| Formula | Symmetry | Case | Functional | Remark | Result | experimental value |
|---|---|---|---|---|---|---|
| Mn2RhIn | F-43m | - | HSE06 hybrid DFT | not the ground state | elastic stiffness constant C44 90.21 GPa; max. atomic spin moment m_s 4.307 μB; Poisson's ratio ν_H in the Hill approximation 0.357 | - |
| ZrIr2Ga | P4/mmm | - | r2SCAN meta-GGA | - | average DOS within approximately ±0.2 eV of the Fermi level 0.318 states/eV per atom; orientationally averaged unscreened plasma frequency 4.857 eV; ω_p (basal plane) 3.036 eV; Drude ħω_p (c-axis component) 7.235 eV; bulk resistivity × MFP, directional mean 14.01 10⁻¹⁶ Ω m²; resistivity–mean free path product in the basal plane 29.65 10⁻¹⁶ Ω m² | - |
| Cu2AuPtPd | #8 | pressurized to 5 GPa | rev-vdW-DF2 | - | average DOS within approximately ±0.2 eV of the Fermi level 0.431 states/eV per atom | - |
| MnCu2Al Heusler alloy | Fm-3m | - | vdW-DF-C09 | - | V/N 12.4 Å³ per atom | volume = 13.17 Å³/atom (diffraction) |
| VLiMgO4 | #63 | - | DFT-LDA | - | direction-averaged optical dielectric constant 3.616; isotropically averaged refractive index n(λ → ∞) 1.902 | - |
| SnMoS4 | #82 | - | GW (G₀W₀@HSE06) | doubtful | theoretical band-gap energy 0.59 eV | - |
| Ga3InP2Sb2 | #38 | - | SevenNet-0 (machine-learned potential) | - | VRH shear modulus G 16.73 GPa; VRH Young's modulus 44.85 GPa; Poisson's ratio ν_H in the Hill approximation 0.341; H_V (empirical estimate) 2.526 GPa; speed of sound (longitudinal, polycrystalline) 3.747 km s⁻¹; S-wave velocity of the polycrystalline material 1.842 km s⁻¹ | - |
| CdCN2 | R-3m | -0.5% biaxial strain in the (0001) plane | rev-vdW-DF2 | - | theoretical direct gap E_g,dir 2.281 eV | - |
| Mg4TeSe3 | Pm-3m | +1% biaxial strain in the (111) plane | r2SCAN meta-GGA | - | theoretical band-gap energy 1.73 eV | - |
| Zn2CdMgSe2S2 | #5 | -2.25% (001) biaxial strain | HISS | - | theoretical band-gap energy 3.28 eV | - |
| RbCsS | #166 | - | HSE06 hybrid DFT | - | electron effective mass m* 0.36 m_e | - |
| Ga2CS | #122 | -3.6% (100) biaxial strain | r2SCAN meta-GGA | - | lowest zone-centre optic mode frequency (negative when imaginary) 116.8 cm^-1; direction-averaged optical dielectric constant 7.211; isotropically averaged refractive index n(λ → ∞) 2.685 | - |
| CsInO2 | R-3m | - | PET-OMAD-S (machine-learned potential) | - | lowest zone-centre optic mode frequency (negative when imaginary) 57.13 cm^-1; mean κ_lat (T = 300 K) 5.748 W/m·K; phonon thermal conductivity κ_ph in the plane normal to c at room temperature 6.598 W/m·K; lattice thermal conductivity κ_L along c at room temperature 4.046 W/m·K; isotopically pure lattice thermal conductivity κ_pure at room temperature, averaged over x, y and z 5.750 W/m·K | - |
| Al2CuNi | #156 | - | r2SCAN meta-GGA | - | V/N 13.1 Å³ per atom | - |
| YLaH4 | #123 | 1:1 superlattice | DFT (PBEsol) | - | average DOS within approximately ±0.4 eV of the Fermi level 0.280 states/eV per atom; VRH shear modulus G 44.01 GPa; VRH Young's modulus 110.7 GPa; orientationally averaged unscreened plasma frequency 3.942 eV; ω_p (basal plane) 3.921 eV; Drude ħω_p (c-axis component) 3.983 eV | - |
| RuAsO4 | #109 | - | r2SCAN meta-GGA | - | ΔH_f -1.16 eV/atom | - |
| In4CdP4Se | #160 | +1.2% shear, axes [1-100] and [11-20] | vdW-DF | - | ΔE vs. the undeformed cell 0.357 meV/atom; tangential stress 0.333 GPa | - |
| low-temperature orthorhombic NaCN | Pmmn | - | r2SCAN meta-GGA | - | V/N 15.6 Å³ per atom | - |
| TaMoInC | P-3m1 | - | MACE-MPA-0 (machine-learned potential) | - | B_0 174 GPa | - |
| Sr4SbAs | #123 | - | PET-OMat-S (machine-learned potential) | - | B_0 30 GPa | - |
| NiWZr2 | #123 | - | DFT (PBEsol) | - | elastic stiffness constant C13 115.6 GPa; elastic stiffness constant C33 212.5 GPa; elastic stiffness constant C44 51.40 GPa; Poisson's ratio ν_H in the Hill approximation 0.357; speed of sound (longitudinal, polycrystalline) 4.671 km s⁻¹; S-wave velocity of the polycrystalline material 2.202 km s⁻¹ | - |
| NbO2At | #63 | - | HLE17 | - | average DOS within approximately ±0.2 eV of the Fermi level 0.130 states/eV per atom | - |
| TiScNO2 | #24 | - | DFT (PBEsol) | without LO-TO splitting | highest phonon wavenumber at q = 0 (without LO–TO splitting) 864 cm^-1 | - |
| Ca2SrBaO2Te2 | #156 | - | MN12-SX | - | theoretical band-gap energy 2.28 eV | - |